First-principles data

| Formula | Symmetry | Case | Method | Remark | B_0 [GPa] | experimental value |
|---|---|---|---|---|---|---|
| Mg₂Zn₄SSe₅ | P3m1 | - | MACE-MPA-0+D3(BJ) (machine-learned potential) | - | 60 | - |
| Ti | Fm-3m | - | WC | - | 117 | Ti (P63/mmc): bulk modulus = 108 GPa (polycrystal, 293 K) |
| BiSbS3 | R3m | - | PET-OMAD-S+D3(BJ) (machine-learned potential) | - | 46 | - |
| Si | Ia-3 | - | PW91 | - | 83 | bulk modulus = 117 GPa (Si-III (bc8), pressure derivative fixed at 5, compression) |
| InGa₂P₃ | I-4m2 | - | PET-OMat-S (machine-learned potential) | - | 69 | - |
| Cu₂CdPb | Fm-3m | - | PET-OMat-S (machine-learned potential) | - | 68 | - |
| Cd₅Zn₃S₇Se | R3m | - | Stillinger-Weber (force field) | - | 72 | - |
| CsH | Pm-3m | - | PBE+D3(BJ) | - | 14 | bulk modulus = 14.2 GPa (8-coordinate, high-pressure phase) |
| Ba3Zr2SnO9 | P-3m1 | - | rigid-ion Morse (force field) | - | 170 | - |
| ordered Sn₀.₇₅Si₀.₂₅C | P-43m | - | SevenNet-l3i5 (machine-learned potential) | - | 133 | - |
| HfZrSiGe | Pmma | - | DFT-PBE | - | 113 | - |
| AlN | - | - | r2SCAN+D3(BJ) | - | 216 | bulk modulus = 205 GPa |
| CrSi2 | P6422 | - | DFT-PBE | - | 196 | bulk modulus = 172 GPa (single crystal) |
| CdZnTe2 | P3m1 | - | Stillinger-Weber (force field) | - | 48 | - |
| ordered Ti₀.₅Hf₀.₅C | P4/mmm | - | DFT-PBE | - | 239 | - |
| Sr₂HfZrO₆ | Pmm2 | - | MACE-MPA-0 (machine-learned potential) | - | 142 | - |
| Ba2PbSn3O9 | P4/mmm | - | MACE-MPA-0 (machine-learned potential) | - | 136 | - |
| LaPtIn | P-62m | - | MACE-MPA-0 (machine-learned potential) | - | 82 | - |
| InSc₂Al₃N₆ | Amm2 | - | PET-OMAD-S+D3(BJ) (machine-learned potential) | - | 237 | - |
| SrCaO2 | R-3m | at 4 GPa | DFT-PBEsol | - | 125 | - |
| Cs₂MnCl₆ | Fm-3m | - | DFT-PBEsol | - | 12 | - |
| CaZrCd₄Sb₄ | P2/m | - | PET-OMAD-S (machine-learned potential) | doubtful: it relaxed to a cell whose proportions differ from the given one's by over 8% | 53 | - |
| Cu₂Zn₃O₅ | R3m | - | MACE-MPA-0 (machine-learned potential) | - | 127 | - |
| B2 RuAl | - | - | DFT (LDA) | - | 232 | bulk modulus = 208 GPa (polycrystal, experimental column of Table 8) |